HSE06@PBE gives GeCSe4 (No. 9) (under +2.25% shear between [100] and [010]) a calculated band gap Eg of 1.99 eV.
PBEsol predicts that HfSn2GeO8 (Pm) (on the lattice of HfTi2GeO8) has a calculated direct band gap of 2.436 eV.
LDA predicts that Cd4S2SeTe (No. 8) (remark: doubtful: the gap is so narrow that the bands may be inverted) has an electron effective mass of 0.05 m_e.
r²SCAN gives cubic PbTiO3 (Pm-3m) an elastic stiffness constant C44 of 108.1 GPa, a Voigt-Reuss-Hill Poisson ratio ν_VRH of 0.273, an aggregate compressional wave velocity VP of 6.329 km/s, a shear sound speed (polycrystalline) of 3.538 km/s and a θD from elastic constants of 509.0 K. Experimentally, PbTiO3 (Pm-3m) has a C44 of 62 GPa (cubic paraelectric, 783 K). Experimentally, PbTiO3 (phase not stated) has a Poisson's ratio of 0.2 (approximate, ceramic with PbTiO3 main phase). Experimentally, PbTiO3 (P4mm) has a Debye temperature of 337 K (polycrystal, calorimetric, specific heat).
PBE+SOC gives a sheet of GeTe (-0.5% biaxial strain in its plane) a calculated band gap Eg of 0.46 eV.
optB88-vdW predicts that Ta2VSi6 (C222) has a density of electronic states g(E) within roughly 0.2 eV on either side of the Fermi level of 0.396 states/eV per atom.
PBE predicts that Sr3TiRu2O9 (strontium titanium ruthenium oxide) (No. 65) (uniaxial strain ε = +2.25% along [100]) has a longest Ru–neighbour distance in the first coordination sphere of 2.003 angstrom and an average transverse strain of -0.673 %.
MACE-MPA-0 (machine-learned potential) gives TiWO5 (titanium tungsten oxide) (No. 31) (under +6.75% shear between [010] and [001]) an E_strain of 10.72 meV atom⁻¹ and a σ_shear of 3.721 GPa.
PBE gives NbScN2O (No. 65) (uniaxial strain ε = +1% along [010]) a static dielectric constant κ of 31.9.
PW91 gives oP10-iron tetraboride (ε_biax = +3% in the (010) plane) a calculated band gap Eg of 0.00 eV. When unstrained FeB4 (Pnnm) is measured, the band gap is 0 eV (a metal, no gap).
LDA gives D022 Al3Mo (uniaxial strain ε = -0.8% along [110]) a density of electronic states g(E) within roughly 0.2 eV on either side of the Fermi level of 0.750 states/eV per atom and an avg. Fermi velocity vF of 3.192 10⁵ m/s.
PET-OMat-S (machine-learned potential) gives AlMoCo4 intermetallic (No. 216) an enthalpy of formation of -0.07 eV per atom.